Calculated properties

crystal, symmetry, system, functional, remark, result, experimental value
CaCuAuSn₂, Cm, -, SevenNet-0 (machine-learned potential), -, atomic volume 23.5 Å³/atom, -
Cu₆In₂BiSb, P6̄m2, -, DFT (PBEsol), -, DOS near E_F (about ±0.2 eV) 0.421 states/eV per atom, -
delafossite LaCuO2, R-3m, "+3% biaxial strain in the (11-20) plane, other dimensions held", HSE06 hybrid DFT, -, theoretical band gap 3.88 eV, -
MoIr, Pm3̄m, -, r2SCAN meta-GGA, -, DOS near E_F (about ±0.2 eV) 1.852 states/eV per atom; Fermi velocity averaged over the Fermi surface 4.167 10⁵ m/s; ΔE (vs. Pmma phase) 692.8 meV/atom, -
ordered MnSe₀.₅Te₀.₅, P3m1, lattice fixed to that of Cd₂SeTe, evGW0@r2SCAN, -, theoretical band gap 1.39 eV, "MnSe0.5Te0.5 (alloy, P63mc): band gap 2.7 eV (film, UV-visible optical transmission)"
tetragonal CaTiO3, I4/mcm, +2.4% uniaxial strain along [100], HSE06 hybrid DFT, -, theoretical band gap 3.72 eV, unstrained CaTiO3 (Pnma): band gap 3.49 eV
In₂Ge₃S₃Te₃, R3m, -, DFT-LDA, -, theoretical band gap 0.00 eV, -
CdCr2GeO6, R3, on the lattice of CdCr2SnO6, SevenNet-0 (machine-learned potential), -, Voigt–Reuss–Hill shear modulus 56.66 GPa; E_VRH 147.6 GPa; stiffness matrix element C11 223.1 GPa; stiffness matrix element C12 107.9 GPa; stiffness matrix element C13 69.25 GPa; stiffness matrix element C33 191.5 GPa, -
TaWMo4CuIr, Pmm2, -, HISS, -, atomic volume 15.1 Å³/atom, -
Ti₃VTe₆, R3̄, -, vdW-DF-cx, doubtful: it includes the strain energy of another functional's geometry, enthalpy of formation -0.63 eV/atom, -
ordered NaTaSe₁.₅S₀.₅, P3m1, -, DFT-LDA, -, atomic volume 18.6 Å³/atom, -
Co₃Al₄, I4/mmm, -, r2SCAN+rVV10, -, DOS near E_F (about ±0.2 eV) 0.271 states/eV per atom; spin polarization around the Fermi energy -6.30 %; largest atomic spin magnetic moment 1.542 μB, -
La₃AsS₃, P2₁/m, uniaxially strained by +1.6% along [001], r2SCAN+SOC, -, atomic volume 29.4 Å³/atom, -
wolframite InNbO₄, -, uniaxially strained by +1% along [010], evGW@r2SCAN, -, threshold energy for strong absorption (10 per micrometer) 5.796 eV; reflectance R at λ = 589 nm 12.52 %; refractive index at 589 nm 2.095; extinction coefficient k at 589 nm 0.000; refractive index at 193 nm 3.210; extinction coefficient k at 193 nm 0.802, -
EuI₂, Pnma, -, PBEsol+U, -, total magnetic moment per atom 2.33 μB/atom, -
NaAgBaFeV₂O₈, P3m1, "(0001) biaxial strain, ε = +2%", HSE06 hybrid DFT, -, atomic volume 13.5 Å³/atom, -